Task: estimate the r2SCAN meta-GGA result for AuPdSb$_{4}$ (P2$_{1}$/c, monoclinic).
Answer: average volume per atom 24.2 Å3/atom

Task: estimate the r2SCAN+rVV10 result for LuYO2I2 (Pmma).
Answer: average volume per atom 23.1 Å3/atom

Task: estimate the r2SCAN+rVV10 result for BaAg4TeSe2 (Cmcm).
Answer: average volume per atom 25.0 Å3/atom

Q: What does r2SCAN meta-GGA give for Ga$_{2}$Pb$_{2}$S$_{5}$ (I-4m2, tetragonal)?
A: The average volume per atom is 23.3 Å3/atom.

Q: What does r2SCAN meta-GGA give for AuGd (Immm, orthorhombic)?
A: The average volume per atom is 24.4 Å3/atom.
Measurements on AuGd (Pm-3m) find a volume of 23.35 Å³/atom (diffraction).

Q: What does r2SCAN meta-GGA give for Lu3HfN4 (Pm-3m)?
A: The average volume per atom is 12.7 Å3/atom.

Q: What does r2SCAN meta-GGA give for NaRhGeO4 (Pnma)?
A: The average volume per atom is 10.1 Å3/atom.

Task: estimate the r2SCAN meta-GGA result for GdLuPb (P6$_{3}$/mmc, hexagonal).
Answer: average volume per atom 28.1 Å3/atom

Task: estimate the r2SCAN+U result for CoF$_{5}$Mg (C2/c, monoclinic).
Answer: average volume per atom 12.0 Å3/atom

Q: What does DFT (PBE) give for AuCl$_{2}$Cs$_{2}$I$_{4}$Na (P2$_{1}$/c, monoclinic) (no spin)?
A: The average volume per atom is 46.7 Å3/atom.

Q: What does r2SCAN+rVV10 give for Li$_{2}$PdTe$_{2}$ (P-3m1, trigonal)?
A: The average volume per atom is 21.8 Å3/atom.

Q: What does r2SCAN meta-GGA give for Cs$_{2}$FeLi$_{2}$O$_{4}$ (C2/m, monoclinic)?
A: The average volume per atom is 16.1 Å3/atom.